DFT results

CaCuO2 (P4/mmm) by HSEsol → theoretical VBM–CBM gap 0.00 eV [experiment: band gap 1.5 eV]
rock-salt strontium oxide by DD-r2SCANH → theoretical VBM–CBM gap 6.10 eV [experiment: band gap 5.8 eV]
NbO5V (Pnma) by HSE06 hybrid DFT → theoretical VBM–CBM gap 3.34 eV
AsGa2In2P2Sb (P2), +1% biaxial strain in the (100) plane by r2SCAN meta-GGA → theoretical VBM–CBM gap 0.20 eV
Ba2Lu2Ag2SeS5 (Cm) by DD-RSH-CAM → theoretical VBM–CBM gap 2.41 eV
NbPd6Ga (P4/mmm), on the lattice of NbNi6Ga by DFT-LDA → theoretical VBM–CBM gap 0.00 eV
CrB-type vanadium monoboride (Cmcm), -1.6% uniaxial strain along [010] by DFT-LDA → theoretical VBM–CBM gap 0.00 eV [experiment: unstrained VB (Cmcm): band gap 0 eV (metallic, no gap)]
α-AgGaO2 (R-3m), +2% uniaxial strain along [11-20] by DD-r2SCANH → theoretical VBM–CBM gap 2.46 eV [experiment: unstrained AgGaO2 (α, delafossite, R-3m): band gap 2.38 eV]
Ir3RuSc4 (I4/mmm) by DFT-LDA → theoretical VBM–CBM gap 0.00 eV
zinc selenide (R3m), on the lattice of ZnS by r2SCAN+D4 → theoretical VBM–CBM gap 2.66 eV [experiment: ZnSe (F-43m): band gap 2.7 eV (p-type)]
Al3As3GaSb (R3m) by DFT-LDA → theoretical VBM–CBM gap 0.59 eV
Cd3Te5Zn2 (I-4m2) by TASK → theoretical VBM–CBM gap 2.06 eV [experiment: Zn0.40Cd0.60Te (alloy, F-43m): band gap 1.84 eV (film, 4.5 K, exciton photoluminescence plus binding energy)]